As measured, TaN (P6/mmm) has a volume of 11.31 Å³/atom (diffraction). At the rVV10 level, rock-salt tantalum(III) nitride shows a mean atomic volume of 11 Å³ per atom.

Experimentally, SnO (P4/nmm) has a smallest direct gap of 2.5 eV. According to optB86b-vdW, tetragonal tin(II) oxide has a calculated smallest direct band-gap energy E<sub>g</sub>,dir of 2.02 eV.

At the DFT-PBEsol level, trippkeite copper(II) metaarsenite (remark: from a calculation that gave no moduli) shows a stiffness matrix element C11 of 23.9 GPa, a stiffness matrix element C12 of 22.2 GPa, a stiffness matrix element C13 of 13.4 GPa, a stiffness matrix element C33 of 137 GPa, a stiffness matrix element C44 of 2.9 GPa and a stiffness matrix element C66 of 18.7 GPa.

As measured, SrS (Fm-3m) has a zone-centre LO phonon of 282 cm⁻¹. At the r²SCAN0 level, NaCl-type strontium monosulfide shows a highest phonon frequency as q → 0 including the nonanalytic term of 295 1/cm and a zone-center LO phonon frequency of 295 1/cm.

Experiment gives Cu12Sb4S13 (I-43m) a bulk modulus of 56.4 GPa (cubic tetrahedrite, low-pressure region, synchrotron X-ray diffraction in diamond anvil cell). According to BEEF-vdW, Cu<sub>12</sub>Sb<sub>4</sub>S<sub>13</sub> tetrahedrite has a B<sub>0</sub> of 48 GPa.

At the r²SCAN+D4 level, hexagonal Pd<sub>2</sub>Ge shows a ΔE<sub>f</sub> of -0.5 eV per atom.

Experimentally, Ni2Si (Pnma) has a Young's modulus of 160.88 GPa. According to DFT-PBE, Ni2Si (Pnma) has a G<sub>iso</sub> of 61.5 GPa, a polycrystalline Young's modulus E of 167 GPa, a Poisson's ratio (polycrystalline average) of 0.355, a stiffness matrix element C11 of 215 GPa, a stiffness matrix element C12 of 150 GPa and a stiffness matrix element C13 of 144 GPa.

According to B3LYP, TlCr5Se8 (C2/m) has a calculated smallest direct band-gap energy E<sub>g</sub>,dir of 1.48 eV.

As measured, Cu3Au (Pm-3m) has a formation enthalpy of -26.8 kJ/mol (L12). According to vdW-DF3-opt2, L12 Cu<sub>3</sub>Au has a ΔE<sub>f</sub> of 0.0 eV per atom.

According to PBE+D3, C14 Laves phase NbFe<sub>2</sub> has a magnetization M of 0.1 μB/atom.

Experimentally, Sc2Co (I4/mcm) has a volume of 19.04 Å³/atom (diffraction). According to BEEF-vdW, intermetallic Sc<sub>2</sub>Co (#140) has a mean atomic volume of 19 Å³ per atom.

In the lab, SrCl2 (Fm-3m) shows a zone-centre TO phonon of 147 cm⁻¹ (fluorite). At the MS2 level, fluorite-type strontium dichloride shows a Γ-point TO mode frequency of 142 1/cm.